DFT results

compound	space group	case	method	ionization potential [eV]	experiment
orthorhombic CsPbBr3	Pnma	(001) surface, ending in 2 Br over Br, from the bulk band edges	r2SCAN+rVV10	5.63	CsPbBr3 (perovskite, Pnma): ionisation energy 5.5 eV (film, ultraviolet photoelectron spectroscopy)
HgZn3Te4	Pmn21	(010) surface, ending in HgZnTe over Te, from the bulk band edges	r2SCAN+rVV10	5.25	-
(001)-oriented AgCuCdSiS4 surface	No. 82	terminated by Cu (out of AgCu), with 2 S beneath, from the bulk band edges	hybrid DFT (HSE06)	5.82	-
(331)-oriented cubic K2SiF6 surface	-	terminated by 2 F, with KF beneath, from the bulk band edges	hybrid DFT (HSE06)	10.10	-
(001)-oriented Ti2Si2O7 surface	No. 12	O-terminated, with Si beneath, from the bulk band edges	hybrid DFT (HSE06)	10.60	-
(10-14)-oriented CaFe2O(BO3)2 surface	No. 155	O-terminated, with Fe beneath, from the bulk band edges	r2SCAN+U	7.29	-
(111)-oriented vacancy-ordered double perovskite Rb2PtI6 surface	-	RbI3-terminated, with Pt beneath, from the bulk band edges	r2SCAN+rVV10	5.59	-
cubic perovskite CsCdF3	Pm-3m	(210) surface, ending in F (out of CdF2) over Cs (out of CsF) and CdF2, from the bulk band edges	DFT (r2SCAN)	7.13	-
(001)-oriented double perovskite Sr2CaTeO6 surface	-	terminated by 2 O, with CaTe beneath, from the bulk band edges	hybrid DFT (HSE06)	6.66	-
(110)-oriented Ca2SbF surface	No. 64	Sb-terminated, with Ca beneath, from the bulk band edges	hybrid DFT (HSE06)	3.69	-
(10-11)-oriented ScCrN2 surface	No. 166	terminated by half a plane of Sc, with N beneath, from the bulk band edges	hybrid DFT (HSE06)	2.83	-
BaSrCa2Se4	P2/m	(111) surface, ending in BaSrCa2Se4 over BaSrCa2Se4, from the bulk band edges	r2SCAN+rVV10	4.70	-
(13-1)-oriented C14H8AgN5 surface	No. 15	NH-terminated, with H, H, NH and 2 H beneath, from the bulk band edges	hybrid DFT (HSE06)	6.17	-
(101)-oriented scheelite-type ScVO4 surface	-	ScO-terminated, with O beneath, from the bulk band edges	hybrid DFT (HSE06)	7.50	-
GaAl7N8	Cm	(021) surface, ending in Al4N4 over GaAl3N4, from the bulk band edges	hybrid DFT (HSE06)	6.63	-
(10-10)-oriented LaInO3 surface	No. 185	O-terminated, with LaInO, O and LaInO3 beneath, from the bulk band edges	hybrid DFT (HSE06)	6.08	-
(11-1)-oriented BaGe2F6 surface	No. 15	F-terminated, with F (out of GeF), Ge (out of GeF) and F beneath, from the bulk band edges	DFT (r2SCAN)	6.79	-
(10-11)-oriented SrZnNiF6 surface	No. 163	F-terminated, with SrF (out of SrF2) and Zn beneath, from the bulk band edges	r2SCAN+U	7.33	-
(101)-oriented ordered Mg0.5Hg0.5SiAs2 surface	No. 82	terminated by half a plane of Hg, with As beneath, from the bulk band edges	DFT (r2SCAN)	5.15	-
(011)-oriented CsAuTe surface	No. 51	Te-terminated, with Cs beneath, from the bulk band edges	r2SCAN+rVV10	4.13	-
ZnBe3O4	I-42m	(103) surface, ending in half a plane of O over Be, from the bulk band edges	hybrid DFT (HSE06)	8.03	-
hexacelsian (BaAl2Si2O8)	No. 147	(10-11) surface plane, AlO-terminated, with O beneath, from the bulk band edges	hybrid DFT (HSE06)	8.67	-
(100)-oriented KSb4F13 surface	No. 82	F-terminated, with Sb, F, F, F, F and F beneath, from the bulk band edges	hybrid DFT (HSE06)	8.27	-
(11-1)-oriented InCrO4F surface	No. 12	terminated by O (out of CrO), with Cr (out of CrO) and 2 O beneath, from the bulk band edges	hybrid DFT (HSE06)	9.95	-